DFT results

| formula | space group | system | functional | remark | result | observed |
|---|---|---|---|---|---|---|
| BaCoAgIn2 | I4mm, no. 107 | - | GGA-PBE | doubtful | magnetization M 0.1 Bohr magnetons per atom | - |
| GdSmIr2B8 | I4/mmm, no. 139 | - | PBE+U | - | average volume per atom 11 Å3/atom | - |
| PdNiGe2 | P21/m | - | GGA-PBEsol | - | a-axis lattice constant 5.560 Å; b 3.485 Å; cell length c 5.990 Å; density 8.880 g/cm^3; mean nearest-neighbour distance 2.388 Å; conventional-cell β 90.32 ° | - |
| As4S3Te3 | C2/m, no. 12 | - | optB88-vdW | - | ΔH_f -0.1 eV/atom | - |
| La2ScAlO6 | P4/mmm, no. 123 | at 7.5 GPa | HSE03 | - | calculated band-gap energy 4.1 eV | - |
| VSe2 | P-3m1 | on the lattice of SnSe2 | PBE+D3(BJ) | - | electronic DOS in a window of about ±0.2 eV centered on the Fermi energy 1.191 states/eV per atom; spin polarization ratio near the Fermi energy 83.10 %; maximum local spin moment 1.467 μB | - |
| AuCu3Sn4 | P2/m, no. 10 | +1% biaxial strain in the (001) plane | MACE-MPA-0 (machine-learned potential) | - | average volume per atom 21 Å3/atom | - |
| selane (H2Se) | P4_2nm, no. 102 | - | r²SCAN+D3(BJ) | - | electron effective mass m* 0.30 m₀ | - |
| B11 TiAg | P4/nmm, no. 129 | +1.5% uniaxial strain along [100] | TPSS | - | average volume per atom 17 Å3/atom | unstrained TiAg (P4/mmm): volume 17.17 Å³/atom (diffraction) |
| zinc-blende cadmium(II) telluride | F-43m, no. 216 | on the lattice of HgTe | PBE+D3(BJ) | - | hole eff. mass (directional harmonic avg.) 0.139 m₀ | unstrained CdTe (zincblende, F-43m): hole mass 0.63 m_e (300 K) |
| CdZn3O4 | Imm2, no. 44 | - | GGA-PBEsol | - | average volume per atom 12 Å3/atom | - |
| In2PAs | P3m1, no. 156 | P3m1 order with 33% unlike pairs | PET-MAD-S 1.6+D3(BJ) (machine-learned potential) | - | relative energy vs. the P3m1 ordering with 17% heteroatomic pairs 0.064 meV/atom | - |
| K2Ag2SeTe | P4mm, no. 99 | - | PBE+D3 | - | electron effective mass m* 0.15 m₀ | - |
| CaNiGa9 | P6_3/mmc, no. 194 | - | GGA-PBE | - | ΔH_f -0.2 eV/atom | - |
| spinel MgTi2O4 | - | - | PBE+D2 | - | average volume per atom 11 Å3/atom | - |
| cubic calcium difluoride | - | -2% biaxial strain in the (001) plane | PET-OMat-S (machine-learned potential) | - | average volume per atom 14 Å3/atom | unstrained CaF2 (Fm-3m): volume 13.59 Å³/atom (298 K, diffraction) |
| InGa4As5 | I-4, no. 82 | - | r²SCAN | - | ΔH_f -0.4 eV/atom | - |
| HfZrMo2N4 | Pmm2, no. 25 | +2% biaxial strain in the (001) plane | SevenNet-0 (machine-learned potential) | - | E_strain 10.61 meV/atom; mean biaxial stress (tension positive) 7.634 GPa | - |
| tennantite (Cu12As4S13) | - | +1% biaxial strain in the (001) plane | PET-OMAD-S (machine-learned potential) | - | average volume per atom 18 Å3/atom | unstrained Cu12As4S13 (I-43m): volume 18.24 Å³/atom (diffraction) |
| cubic barium titanium oxide | - | +2% biaxial strain in the (001) plane | rigid-ion Morse (force field) | - | average volume per atom 13 Å3/atom | unstrained BaTiO3 (Pm-3m): volume 13.14 Å³/atom (298 K, diffraction) |
| C3Ge3Si4 | Imm2, no. 44 | - | GFN1-xTB (tight binding) | without LO-TO splitting | highest phonon wavenumber at q = 0 (without LO–TO splitting) 628 cm^-1 | - |
| fcc calcium metal | Fm-3m, no. 225 | - | LDA | doubtful | Fermi velocity averaged over the Fermi surface 2.894 10⁵ m/s | - |
| Ga2AlNSb2 | I-4m2, no. 119 | - | r²SCAN | doubtful: it includes the strain energy of another functional's geometry | ΔH_f 0.1 eV/atom | - |
| Mg3Cu5 | C222, no. 21 | +1% uniaxial strain along [001] | EAM (force field) | - | average volume per atom 16 Å3/atom | - |
| Pb3STe2 | P-3m1, no. 164 | - | HSE | - | calculated smallest direct gap 1.148 eV | - |
| Sb2SeTe2 | - | two-dimensional (2D) nanosheet | LDA | - | average two-dimensional elastic modulus E_2D 62.04 N/m | - |
| Hf2Au | I4/mmm, no. 139 | - | GGA-PBEsol | without LO-TO splitting | highest phonon wavenumber at q = 0 (without LO–TO splitting) 167 cm^-1 | - |
| Na3Li4VO6 | R3, no. 146 | - | PBE+U | - | magnetization M 0.0 Bohr magnetons per atom | - |
| YCrO3 | Pnma | -1.5% biaxial strain in the (001) plane | GGA-PBEsol | not the ground state | a-axis lattice constant 5.442 Å; b 7.378 Å; cell length c 5.275 Å; density 5.923 g/cm^3; mean nearest-neighbour distance 2.011 Å; smallest first-neighbour distance of oxygen 1.943 Å | YCrO3 (Pnma): a = 5.522, b = 7.534, c = 5.242 Å (290 K, joint Rietveld refinement of X-ray and neutron powder diffraction, on the paper's own axes); unstrained YCrO3 (perovskite, Pnma): density 5.746 g/cm³ (from unit-cell volume) |
| GdCoGa4 | Cmcm, no. 63 | - | PBE+U | - | ΔH_f -0.5 eV/atom | - |
| Sc2ZnSnO6 | P-6m2, no. 187 | at 2 GPa | GGA-PBEsol | - | calculated band-gap energy 0.4 eV | - |
| CsCo2NbO6 | Pmn21 | - | PBE+U | - | magnetization M 0.0 Bohr magnetons per atom | - |